DFT results

[EAM (force field)] Fe₃CoPt₄Ni₄ in Pmm2, under uniaxial strain of -1% in the [100] direction: atomic volume = 12.0 Å^3/atom
[MACE-MPA-0 (machine-learned potential)] AsTaS₄ in Cmmm: min. optical phonon freq. at Γ (imag. as negative) = -85.05 cm-1
[DFT (PBEsol)] MnZnTe₂ in R3m, in the unit cell of CoZnTe₂: magnetization M = 1.13 μB/atom
[PBE0] SiSe2 in Ibam: theoretical energy gap = 2.97 eV [experiment: SiSe2 (phase not stated): band gap = 2.4 eV]
[DFT (PBE)] LiCuIn₂Te₄ in I4̄: theoretical E_g^dir = 0.715 eV
[DFT (PBEsol)] CoNb3S6 in P6322, -1.5% biaxial strain in the (0001) plane: lattice parameter a = 5.597 Å, lattice parameter c = 11.52 Å, density ρ = 5.630 g cm⁻³, average nearest-neighbor distance ⟨d_NN⟩ = 2.317 Å, smallest first-neighbour distance of sulfur = 2.266 Å, longest S bond length in the first coordination shell = 2.475 Å [experiment: unstrained CoNb3S6 (P6322): density = 5.14 g/cm³ (X-ray); unstrained CoNb3S6 (P6322): a = 5.749, c = 11.886 Å (powder neutron diffraction)]
[DFT (PBEsol)] HfTi₂N₃ in P3̄m1: density ρ = 8.732 g cm⁻³, average nearest-neighbor distance ⟨d_NN⟩ = 2.143 Å, lattice parameter a = 3.059 Å, lattice parameter c = 7.423 Å, average Ti-site bond length (6 nearest neighbors) = 2.135 Å
[DFT-LDA] Y₂BiO₂ in I4/mmm, biaxially strained by +0.75% in the (001) plane: min. optical phonon freq. at Γ (imag. as negative) = 62.25 cm-1
[DFT-LDA] MnCrTi2 in Fm-3m: density ρ = 6.676 g cm⁻³, average nearest-neighbor distance ⟨d_NN⟩ = 2.539 Å, lattice parameter a = 5.864 Å, average Ti-site bond length (8 nearest neighbors) = 2.539 Å
[DFT (PBEsol)] strontium hydride fluoride in F4̄3m: min. optical phonon freq. at Γ (imag. as negative) = 221.7 cm-1, average high-frequency dielectric constant = 2.827, directionally averaged long-wavelength refractive index = 1.681, refractive index difference n_e − n_o = 0.000
[DFT-LDA] Na₃AlCSe in Ima2 (remark: doubtful: it includes the strain energy of another functional's geometry): ΔH_f = -0.17 eV atom⁻¹
[WC] ScVGe₄ in F222 (remark: doubtful: it includes the strain energy of another functional's geometry): ΔH_f = -0.37 eV atom⁻¹
[DFT (PBE)] wurtzite AlN in P63mc, -4.5% biaxial strain in the (11-20) plane, other dimensions held: static relative permittivity = 8.0 [experiment: unstrained AlN (2H, P63mc): static permittivity = 8.5]
[MACE-MPA-0 (machine-learned potential)] CdZnSn₂O₆ in R3, shear strain of +2.4% between the [0001] and [112̄0] directions: elastic strain energy = 0.412 meV per atom, shear stress = 0.440 GPa
[DFT (PBEsol)] Mg₆ZnS₇ in R3̄m, under uniaxial strain of -2% in the [0001] direction: atomic volume = 16.9 Å^3/atom
[DFT-LDA] rock-salt germanium monosulfide: bulk modulus K = 76 GPa [experiment: GeS (alpha-SnS type, Pnma): bulk modulus = 40.7 GPa]